First-principles data

Tl2Pd6B in Fm-3m
functional: r²SCAN
mean atomic volume: 15.7 Å³/atom

Zr5CuPb3 in P63/mcm
functional: r²SCAN
mean atomic volume: 21.8 Å³/atom

In3AuYb3Ge2 in P-62m
functional: r²SCAN
mean atomic volume: 22.8 Å³/atom
expt.: volume = 22.77 Å³/atom (293 K, diffraction)

BAsO3 in P2_13
functional: r²SCAN
mean atomic volume: 22.4 Å³/atom

HfNa2Se3 in R-3
functional: r2SCAN+rVV10
mean atomic volume: 23.4 Å³/atom

TaS in P-6m2
functional: rev-vdW-DF2
mean atomic volume: 15.3 Å³/atom

half-Heusler CdCuSb
functional: r²SCAN
mean atomic volume: 20.9 Å³/atom

Tl3OCl in Pm-3m
functional: HSE
mean atomic volume: 29.4 Å³/atom